Computed values

[RPBE] orthorhombic ZrO2 in Pca2_1, No. 29, (100) face, 7.9 Å film: electron affinity = 3.43 eV; vs measured: ZrO2 (phase not stated): electron affinity 2.07 eV
[rVV10] PbAs2Se2Te2 in R-3m, sheet, 1 layer: electron affinity = 4.60 eV
[HSE06@PBE] BN in Fmm2, sheet, 2 layers: electron affinity = 1.14 eV; vs measured: BN (cubic, F-43m): electron affinity -0.3 eV
[HSE06@PBE] InAs, (110)-oriented film, about 9 Å thick, with Sb for the outermost As: electron affinity = 3.59 eV
[HSE06] monoclinic WMoSTe3 in C2/m, No. 12, free-standing 2D crystal, 1 layer (remark: doubtful): electron affinity = 3.42 eV
[LDA] zincblende CdTe, (110) face, 6.8 Å film: electron affinity = 3.94 eV; vs measured: CdTe (F-43m): electron affinity 4.28 eV
[GGA-PBE] rhombohedral Sn4GeSeTe4 in R3m, No. 160, (11-20) face, 4.4 Å film: electron affinity = 3.82 eV
[SCAN] rock-salt SnTe in Fm-3m, (001) surface, 9.4 Å film: electron affinity = 3.88 eV; vs measured: SnTe (cubic, Fm-3m): electron affinity 4.5 eV (298 K)
[GGA-PBEsol] R8 Si in R-3, No. 148, (10-11) face, 19.8 Å film, hydrogen-capped: electron affinity = 4.10 eV
[GGA-PBE] monoclinic GeSiN2O in Cm, No. 8, (010) face, 9.0 Å film: electron affinity = 4.82 eV
[GGA-PBEsol] CuH in P63mc, (10-10) surface, 12.2 Å film: electron affinity = 3.97 eV
[PW91] 4H diamond (C) in P63/mmc, (0001) surface, 4.1 Å film, hydrogen-capped: electron affinity = 1.18 eV